formula & space group & case & functional & remark & result & measured \\
\hline
NbW3Se8 & Pmm2 & neutral Se vacancy (site 4 of 4), 24-atom cell & r²SCAN+rVV10 & - & N(E) within ~0.4 eV of E$_F$ 0.173 states/eV per atom & - \\
orthorhombic O7 Sn2 Sr3 & Cmcm, #63 & - & DFT-PBEsol & - & E$_f$ -2.44 eV per atom & - \\
BiTaO4 & I41/amd & (110) surface, 10.6 Å film & DFT-PBE & - & CBM depth below vacuum 4.33 eV & - \\
1T-PtSSe & - & nanosheet, 5-layer & PBE+D3(BJ) & - & avg. NN distance r$_{NN}$ 2.451 Å; thickness between the outermost atoms 21.55 Å; average interlayer distance d 4.753 Å & - \\
alpha-GeSe & Pnma, #62 & nanosheet, 3-layer & PBE0@PBE & - & calculated electronic band gap 2.03 eV & GeSe (Pnma): band gap = 1.26 eV (nanostructure, 4 layers, diffuse reflectance) \\
ZrSnS4 & P2/m & sheet, 2 layers & r²SCAN+D3(BJ) & - & cleavage energy 0.32 J/m2 & - \\
2H graphite (C) & - & nanosheet, 2-layer & DFT-r2SCAN & doubtful & work function φ 4.34 eV & C (graphene, P63/mmc): work function = 4.34 eV (monolayer, film) \\
cubic Ir2 P1 & Fm$\bar{3}$m, #225 & selenium incorporated on the phosphorus sublattice, 1 out of 8 & DFT-PBE & - & N(E) within ~0.4 eV of E$_F$ 0.325 states/eV per atom & - \\